compound  symmetry  system  theory  remark  V/N [Å^3/atom]  experiment
orthorhombic Li3Se2TaTe2  Cmm2  -  r2SCAN+D3(BJ)  -  31.6  -
trigonal CsHNaP  P3m1  under 2 GPa pressure  r2SCAN+D4  -  24.6  -
tetragonal As3Ga4P  I-42m  -  PET-OMAD-S (machine-learned potential)  -  22.0  -
Hg3Zn5S5Se3  P3m1  -  DFT-HSE06  -  23.3  -
orthorhombic GeNbTa  Fmmm  -1% uniaxial strain parallel to [001]  SevenNet-0 (machine-learned potential)  -  17.2  -
tetragonal Al2O6Sr3  I4/mmm  -  DFT-r2SCAN  -  12.9  -
orthorhombic FePd2Pt  Fmmm  -  DFT-HSE06  -  14.6  -
Hf6Mo3TlIn2  Cmmm  -  DFT-HSE06  -  20.1  -
rhombohedral As2Ga2In3P3  R3m  -  DFT-r2SCAN  -  24.6  -
rhombohedral BaLa2O6Zr  R3  -  WC  -  16.7  -
monoclinic C5HfSi4  Cm  -  PET-OMat-S (machine-learned potential)  -  11.7  -
tetragonal Ag2HfZr3  P4mm  -  DFT-HSE06  -  21.3  -
monoclinic CFO3RbTl2  P2_1/m  -  DFT-r2SCAN  -  18.6  -
cubic HgS4Zn3  P-43m  -  DFT (LDA)  -  20.1  -
RbSr2O6At  R-3  -  HISS+SOC  -  17.5  -
ZrTiC  C2/m  -  PET-OMAD-S (machine-learned potential)  doubtful: this method may have relaxed the cell to another structure than the given one  14.9  -
Ru2CoAl4  R-3m  +1% uniaxial strain along [11-20]  DFT-PBEsol  -  14.1  -
orthorhombic GaNV3  Cmcm  -  DFT-r2SCAN  -  11.8  -
cubic MgMo2O4  Fd-3m  -  PET-OMAD-S (machine-learned potential)  -  10.9  -
NbRuSb half-Heusler  -  -  OFR2  -  19.2  -
BaAg2SiSe4  I222  -  DFT-PBEsol  -  25.3  -
B7N4As3  I-4m2  -  GFN1-xTB (tight binding)  -  8.8  -
trigonal AlAs2Ga3Sb2  P3m1  -  DFT (LDA)  -  25.0  -
orthorhombic MoSi6TiW  Fmm2  -  PET-MAD-S 1.6 (machine-learned potential)  -  13.4  -
triclinic AuO8RbS2  P-1  -  mBEEF  -  15.2  volume 14.54 Å³/atom (diffraction)
monoclinic BiLaO2S  P2_1/m  -  DFT-PBEsol  -  19.7  -
cubic La2O4Sr  Fd-3m  -  PET-MAD-S 1.6+D3(BJ) (machine-learned potential)  -  19.3  -
MoW3Ir2Cu2  C222  -  MACE-MPA-0 (machine-learned potential)  -  14.5  -
CsMgSbBr6  P312  at 1.5 GPa  HISS  -  36.0  -
monoclinic C6Co3Lu2Sc  C2  -  DFT-PBEsol  -  10.8  -
monoclinic FeIrRh3  Cm  -  PET-OMat-S (machine-learned potential)  not the ground state  13.4  -
triclinic CsK3Rb2S2Se3Te  P1  -  HISS  -  38.2  -